{"compound": "ScHfTiAl7", "space_group": "Pmm2", "method": "a learned potential, on a structure that the potential relaxed and DFT didn't", "V_MLIP (MLIP-relaxed geometry, not DFT-relaxed) [Å3/atom]": 16.79, "energy of formation ΔEf from a machine-learned interatomic potential at the geometry optimized with that potential rather than DFT [eV/atom]": -0.420, "ML-potential decomposition energy (negative if stable, structure relaxed by the potential and not by DFT) [meV atom⁻¹]": 35}
{"compound": "BaGaPbH", "space_group": "P3m1", "method": "r2SCAN+rVV10", "mean atomic volume [Å3/atom]": 24.6}
{"compound": "tetragonal GdCsTe4", "space_group": "P4/nbm", "method": "r2SCAN+rVV10", "heat of formation [eV/atom]": -1.13}
{"compound": "SiMe(tBu)(NMe2)2, 200 °C", "method": "B3LYP-D3(BJ) energies with OrbMol vibrations in transition-state theory", "log10 of the selectivity ratio in favor of oxide": 11.3}
{"compound": "orthorhombic magnesium hydroxybromide", "space_group": "Pnma", "method": "r2SCAN+rVV10", "mean atomic volume [Å3/atom]": 14.7}
{"compound": "rock-salt zirconium monophosphide", "system": "(100) surface", "method": "r2SCAN+rVV10", "E_vac − EF [eV]": 3.80}
{"compound": "orthorhombic BeTa3B5", "space_group": "Amm2", "method": "DFT (r2SCAN)", "magnetic moment per atom [μB per atom]": 0.00}
{"compound": "GaAs + 40% AlAs (dopants: Be 10^19.2/cm³ and Te 10^19.5/cm³, growth conditions: 850 °C and anion share 0.7)", "method": "VASP (PBEsol)", "log₁₀(solubility/cm⁻³)": 20.71, "dopant chemical potential relative to saturation [eV]": -0.271}
{"compound": "triclinic ferric arsenate", "space_group": "P-1", "experiment": "FeAsO4 (P21/c): formation enthalpy -899 kJ/mol (298.15 K, calorimetry)", "method": "r2SCAN+U", "heat of formation [eV/atom]": -1.54}
{"compound": "BaLaAl4", "space_group": "F-43m", "method": "DFT (r2SCAN)", "mean atomic volume [Å3/atom]": 23.7}
{"compound": "tetragonal Pt2Na2O3", "space_group": "I41/amd", "method": "DFT (r2SCAN)", "magnetic moment per atom [μB per atom]": 0.00}
{"compound": "800 °C-grown GaAs + 10% GaP alloy (anion share 0.5, Zn dopant at 10^16.7 atoms/cm³)", "method": "VASP (PBEsol with hybrid band edges)", "common logarithm of the number of holes per cubic centimeter": 16.69, "log10 of the compensating charge concentration in cm⁻³": 13.75, "dopant chemical potential relative to saturation [eV]": -1.28}